Simulation summary

ThScBi [I4/mmm]
functional: r²SCAN+rVV10
cell volume per atom: 28.4 Å³ per atom

BaNdGaO$_4$ [P2$_1$2$_1$2$_1$]
functional: r²SCAN+U
cell volume per atom: 14.8 Å³ per atom
observed: volume = 14.85 Å³/atom (diffraction)